First-principles data

| crystal | symmetry | case | theory | calculated energy gap [eV] | lab value |
|---|---|---|---|---|---|
| triclinic Bi4Sb2Se4S2Te3 | P-1, triclinic | - | DFT-r2SCAN | 1.01 | - |
| tetragonal Sr2MnO3Cl(100) slab | P4/nmm, tetragonal | 5.8-Å-thick slab | HISS | 2.27 | - |
| tetragonal Ru4PdSi5(110) slab | P4/mmm, tetragonal | 8.3-Å-thick slab | DFT-HSE06 | 0.00 | - |
| orthorhombic Cu2GeSe3(110) slab | Cmc2_1, orthorhombic | 11.7-Å-thick slab | DFT-HSE06 | 1.45 | bulk Cu2GeSe3 (Imm2): band gap = 0.78 eV |
| tetragonal CrIr4 | I4/m, tetragonal | - | r²SCAN+rVV10 | 0.00 | - |
| V3C2 | Cmcm | - | r²SCAN+rVV10 | 0.00 | - |
| tetragonal Zr2N2O | I4/mmm, tetragonal | - | DFT-HSE06 | 2.70 | - |
| Sc3RhNi2Sn3 | - | (10-10) film, about 13 Å thick (on the ordered crystal's own axes) | optB88-vdW | 0.00 | - |
| HfTiAuCu | P4mm | (110) surface, 6.9 Å film | DFT-HSE06 | 0.00 | - |
| hexagonal Mg3PtGa3Ge2(10-10) slab | P-62m, hexagonal | 17.5-Å-thick slab | DFT-HSE06 | 0.00 | - |
| hexagonal CrRu3 | P6_3/mmc, hexagonal | - | DFT-PBEsol | 0.00 | - |
| La2YRhPd2Sn3 | - | thin film exposing the (010) face, ~13 Å slab cut parallel to the {10-10} planes of the hexagonal parent structure | HISS | 0.00 | - |